compound & space group & system & functional & result & measured \\
\hline
AgCuZnGeTe4 & I-4 & - & DFT-HSE06 & HSE06 minimum same-k energy spacing from the lowest conduction band to the next near the conduction band minimum (up to 5 eV) 1.54 eV & - \\
willemite (Zn2SiO4) & - & - & DFT-HSE06 & cell volume per atom 13 Å³ per atom & volume = 12.52 Å³/atom (diffraction) \\
Nb2SnC MAX phase & - & (10-12) facet & DFT-r2SCAN & surface formation energy 1.8 J/m² & - \\
A15 Zr3Au & - & - & DFT-r2SCAN & net spin moment 0.0 μ_B/atom & - \\